Simulation summary

According to PET-OMat-S (machine-learned potential), CoNi3Ge2Si2 in Pm, #6 ((010) biaxial strain, ε = -0.8%) has a volume of 12.7 Å³ per atom. According to SevenNet-0+D3(BJ) (machine-learned potential), Li8PbO6 in R-3, #148 has a volume of 9.0 Å³ per atom. Experimentally, it has a volume of 9.24 Å³/atom (diffraction). At the r²SCAN level, Si5C4Ge in Imm2 shows a volume of 11.9 Å³ per atom. According to LAK, Mo in Im-3m, #229 has a volume of 16.3 Å³ per atom. Experimentally, it has a volume of 15.59 Å³/atom (diffraction). According to PBE+U, La3Ni2O7-2222 in Cmcm, #63 has a volume of 12.9 Å³ per atom. In the lab, La3Ni2O7 (Cmcm) shows a volume of 12.56 Å³/atom (diffraction). According to SevenNet-l3i5 (machine-learned potential), Ti4TaGa4Al in C2/m, #12 (ε_[001] = -2%, uniaxial) has a volume of 15.9 Å³ per atom. At the optB88-vdW level, HfNiSn half-Heusler (ε_[111] = -1.5%, uniaxial) shows a volume of 19.1 Å³ per atom. Experimentally, unstrained HfNiSn (F-43m) has a volume of 18.76 Å³/atom (diffraction). At the PET-OMAD-S (machine-learned potential) level, tetragonal W5Si3 (ε_[001] = +2%, uniaxial) shows a volume of 14.3 Å³ per atom. According to SevenNet-0 (machine-learned potential), Ga2ScAlO6 in R3, #146 (ordered, space group R3, 12% unlike pairs) has a volume of 10.2 Å³ per atom. According to PET-MAD-S 1.6 (machine-learned potential), ordered W0.5Mo0.5N in P3m1, #156 has a volume of 10.1 Å³ per atom. According to PET-MAD-S 1.6 (machine-learned potential), Al3AsSb2 in Imm2, #44 has a volume of 27.2 Å³ per atom. At the PW91 level, GaAlB2N4 in P1, #1 (ordered, space group P1, 54% unlike pairs) shows a volume of 8.7 Å³ per atom. According to MACE-MPA-0 (machine-learned potential), Cu2MgSiSe4 in P-3m1, #164 has a volume of 23.8 Å³ per atom. Experimentally, Cu2MgSiSe4 (Pmn21) has a volume of 21.98 Å³/atom (293 K, diffraction). According to GFN1-xTB (tight binding), 3C-GaP ((110) biaxial strain, ε = -1%) has a volume of 22.2 Å³ per atom. Experiment gives unstrained GaP (F-43m) a volume of 20.24 Å³/atom (diffraction). According to r²SCAN, B2 YAu in Pm-3m has a volume of 23.1 Å³ per atom. Experimentally, YAu (Pm-3m) has a volume of 22.54 Å³/atom (diffraction). According to PBEsol, Be12Pt in I4/mmm, #139 has a volume of 8.3 Å³ per atom. According to EAM (force field), Al2Co in P-3m1, #164 (remark: doubtful: it relaxed to a cell whose proportions differ from the given one's by over 8%) has a volume of 13.8 Å³ per atom. At the MACE-MPA-0 (machine-learned potential) level, ordered Cd0.5Zn0.5S in P-4m2, #115 shows a volume of 23.0 Å³ per atom. At the PBE level, GeSnSTe in P4/mmm, #123 shows a volume of 26.9 Å³ per atom. According to PET-OMAD-S (machine-learned potential), SnH in P42/mmc, #131 (remark: doubtful: it relaxed to a cell whose proportions differ from the given one's by over 8%) has a volume of 16.1 Å³ per atom. At the PET-OMAD-S (machine-learned potential) level, ordered Si0.5Ge0.5 in Imm2, #44 ((010) biaxial strain, ε = +0.5%) shows a volume of 21.4 Å³ per atom. At the rev-vdW-DF2 level, GeSb2S4 in R3m, #160 (ε_[11-20] = +1.5%, uniaxial) shows a volume of 23.3 Å³ per atom. At the rev-vdW-DF2 level, V2WNb2C5 in R-3m, #166 shows a volume of 10.2 Å³ per atom. At the MACE-MPA-0 (machine-learned potential) level, Li2ZrWO6 in R3 (-1.5% biaxial strain in the (0001) plane) shows a volume of 11.1 Å³ per atom.